DFT results

When InNi$_{2}$Sn (#99) (under 4 GPa pressure) is calculated with DFT (PBEsol), the density of states within about 0.2 eV of the Fermi energy is 0.390 states/eV per atom and the mean Fermi speed is 5.916 10⁵ m/s.
When KO$_{12}$P$_{3}$Sn$_{4}$ (#161) (-2.4% (0001) biaxial strain) is calculated with revTPSS, the calculated smallest direct gap is 3.833 eV.
When N$_{7}$Sc$_{6}$Y (#12) (-1% (010) biaxial strain) is calculated with DFT (PBEsol), the longest Y bond length in the first coordination shell is 2.327 angstrom and the out-of-plane strain ε$_{⊥}$ for the (010) orientation is 0.495 %.
We ran DFT (PBE) on B2 AuZn (#221) and found that its ν (Hill average) is 0.419.
We ran DFT (PBEsol) on Br$_{6}$Cs$_{2}$GeHg (#123) (-3% (001) biaxial strain) and found that its density of states within about 0.4 eV of the Fermi energy is 0.082 states/eV per atom, its strain-induced change in total energy is 12.38 meV/atom and its average in-plane stress (tensile positive) is -2.098 GPa.
When a 2D slab of GeSb$_{2}$Te$_{4}$ (isotropic in-plane strain of +1%) is calculated with rSCAN (remark: doubtful), the ionization energy is 4.8 eV.
We ran GFN1-xTB (tight binding) on In5P4As (R3m) (+3% biaxial strain in the (0001) plane, other dimensions held) and found that its strain-induced change in total energy is 20.71 meV/atom and its average in-plane stress (tensile positive) is 3.861 GPa.
We ran DFT (PBEsol) on AlN$_{5}$Sc$_{2}$Y$_{2}$ (#8) and found that its orientationally averaged effective hole mass (harmonic average) is 0.549 m₀.
When Al$_{2}$AsBN$_{4}$ (#6) ((001) plane strained biaxially by +1.5%, remaining dimensions unchanged) is calculated with PET-OMat-S (machine-learned potential), the strain-induced change in total energy is 6.417 meV/atom and the average in-plane stress (tensile positive) is 6.786 GPa.
In experiments on Mg (P63/mmc), the volume is 23.79 Å³/atom (diffraction). We ran DFT (PBEsol) on fcc Mg and found that its mean atomic volume is 23 Å3/atom.
We ran DFT (PBEsol) on V3Mn3Sn2 (Pm) (+2% uniaxial strain along [010], other dimensions held) (remark: doubtful) and found that its calculated electronic band gap is 0.0 eV.
When AgSn (#156) is calculated with DFT (r2SCAN) (remark: doubtful), the density of states within about 0.2 eV of the Fermi energy is 0.325 states/eV per atom.